Task: estimate the CHGNet 0.3.0 (machine-learned potential) result for orthorhombic ordered W0.5Mo0.5Si2 (Cmme) (ε_biax = -1% in the (010) plane).
Answer: volume 13.5 Å³/atom

Q: What does PBE+D3(BJ) give for trigonal GeSSe (P3m1)?
A: The volume is 20.8 Å³/atom.

Q: What does GGA-PBEsol give for monoclinic ordered Ge0.25Si0.75O2 (C2/m) (ε_biax = +2% in the (100) plane)?
A: The volume is 8.4 Å³/atom.

Q: What does GFN1-xTB (tight binding) give for Ag?
A: The volume is 18.9 Å³/atom.
In experiments on it, the volume is 16.87 Å³/atom (diffraction).

Q: What does GGA-PBEsol give for cubic Cs2GeI6 (Fm-3m)?
A: The volume is 40.4 Å³/atom.

Task: estimate the PET-OMat-S (machine-learned potential) result for Cr2AlNbSe6 (R3) (-0.75% biaxial strain in the (0001) plane).
Answer: volume 20.8 Å³/atom

Task: estimate the LDA result for monoclinic ordered Ge1.5Si1.5Sb4 (Pm).
Answer: volume 31.8 Å³/atom

Q: What does GGA-PBEsol give for BaSrTi2O6 (P4/mmm)?
A: The volume is 12.2 Å³/atom.